Pd<sub>3</sub>Pt<sub>3</sub>NiSn (Amm2, No. 38) | GGA-PBEsol | volume: 15 Å³/atom
Ti<sub>2</sub>FeIn (P-1, No. 2) | r²SCAN | volume: 17 Å³/atom
tetragonal SrGaAlSe₄ (P4/nbm) | r²SCAN+D3(BJ)-ATM | volume: 27 Å³/atom
Ni3Te2Se4 (C2/m) | GGA-PBEsol | volume: 19 Å³/atom
Li<sub>3</sub>As (P6<sub>3</sub>/mmc, No. 194) | PBEsol+D3(BJ) | volume: 15 Å³/atom [experiment: volume = 16.27 Å³/atom (diffraction)]
Y<sub>2</sub>Ni<sub>2</sub>Te (P-6m2, No. 187) | r²SCAN | volume: 22 Å³/atom
K<sub>2</sub>PdSe<sub>2</sub> (Cmc2<sub>1</sub>, No. 36) | MACE-MPA-0 (machine-learned potential) | volume: 29 Å³/atom
K<sub>4</sub>Si<sub>2</sub>As<sub>3</sub>P (Cm, No. 8) | MACE-MPA-0+D3(BJ) (machine-learned potential) | volume: 28 Å³/atom
Fe6InGe (P4/mmm) | GGA-PBEsol | volume: 12 Å³/atom
Zr<sub>3</sub>Co<sub>2</sub>Ga<sub>4</sub> (C2/m, No. 12) | MACE-MPA-0 (machine-learned potential) | volume: 17 Å³/atom
Ba<sub>4</sub>Sr<sub>8</sub>MgIn<sub>3</sub> (I4mm, No. 107) | GGA-PBEsol | volume: 44 Å³/atom
Rh<sub>2</sub>In<sub>9</sub> (P2<sub>1</sub>/c, No. 14) | PET-OMAD-S (machine-learned potential) | volume: 21 Å³/atom